Calculated properties

With GGA-PBE, we obtain for wurtzite beryllium telluride ((0001) in-plane biaxial strain of -3.6%) (remark: without LO-TO splitting) a highest-frequency Γ mode without LO–TO splitting of 517 cm-1. In the lab, BeTe (F-43m) shows a highest zone-centre phonon of 461 cm⁻¹ (film, Raman scattering).

With rev-vdW-DF2, we obtain for boron monoarsenide (BAs) (P6₃/mmc, no. 194) ((0001) in-plane biaxial strain of +0.5%) (remark: without LO-TO splitting) a highest-frequency Γ mode without LO–TO splitting of 797 cm-1. In experiments on unstrained BAs (zinc blende, F-43m), the highest zone-centre phonon is 698 cm⁻¹ (single crystal, 294 K, Raman spectroscopy).

With PET-OMat-S (machine-learned potential), we obtain for CdO₂Zn (R3m, no. 160) (remark: without LO-TO splitting) a highest-frequency Γ mode without LO–TO splitting of 516 cm-1.

With PBE+D3, we obtain for wurtzite gallium mononitride (remark: without LO-TO splitting) a highest-frequency Γ mode without LO–TO splitting of 665 cm-1. In the lab, it shows a highest zone-centre phonon of 692 cm⁻¹ (300 K, inelastic x-ray scattering).

Calculations on HfZrO4 (P-4m2) (+1% biaxial strain in the (001) plane) with GGA-PBE (remark: without LO-TO splitting) yield a highest-frequency Γ mode without LO–TO splitting of 630 cm-1.

Calculations on Al2InGaO6 (P-6m2) with SevenNet-0 (machine-learned potential) (remark: without LO-TO splitting) yield a highest-frequency Γ mode without LO–TO splitting of 813 cm-1.

With r²SCAN, we obtain for O3-type sodium thiochromite (remark: without LO-TO splitting) a highest-frequency Γ mode without LO–TO splitting of 343 cm-1.

With GGA-PBEsol, we obtain for yttrium monoaluminate (YAlO₃) (R-3c, no. 167) (remark: without LO-TO splitting) a highest-frequency Γ mode without LO–TO splitting of 763 cm-1.

Calculations on GeSi (P3m1, no. 156) with PET-OMAD-S (machine-learned potential) (remark: without LO-TO splitting) yield a highest-frequency Γ mode without LO–TO splitting of 460 cm-1. Experiment gives Si0.5Ge0.5 (diamond-type random alloy, Fd-3m) a highest zone-centre phonon of 490 cm⁻¹ (film, 300 K, Raman scattering).

Calculations on Ge₂Sc₂Se₂Te₃ (Cm, no. 8) with MACE-MPA-0 (machine-learned potential) (remark: without LO-TO splitting) yield a highest-frequency Γ mode without LO–TO splitting of 209 cm-1.

Calculations on scandium orthoaluminate (ScAlO₃) (R3m, no. 160) with MACE-MPA-0+D3(BJ) (machine-learned potential) (remark: without LO-TO splitting) yield a highest-frequency Γ mode without LO–TO splitting of 691 cm-1.

With MACE-MPA-0 (machine-learned potential), we obtain for BaO₆PbSrZr (F-43m, no. 216) (remark: without LO-TO splitting) a highest-frequency Γ mode without LO–TO splitting of 738 cm-1.

Calculations on In4Ga2P5As (Pm) with PET-OMAD-S (machine-learned potential) (remark: without LO-TO splitting) yield a highest-frequency Γ mode without LO–TO splitting of 348 cm-1.

With GGA-PBE, we obtain for AgAl₃ (Pm-3m, no. 221) (remark: without LO-TO splitting) a highest-frequency Γ mode without LO–TO splitting of 269 cm-1.

Calculations on AlGaP₂ (R3m, no. 160) (external pressure of 1.5 GPa) with GGA-PBEsol (remark: without LO-TO splitting) yield a highest-frequency Γ mode without LO–TO splitting of 447 cm-1.

With PET-OMat-S (machine-learned potential), we obtain for EuSnN2 (P3m1) (remark: without LO-TO splitting) a highest-frequency Γ mode without LO–TO splitting of 577 cm-1.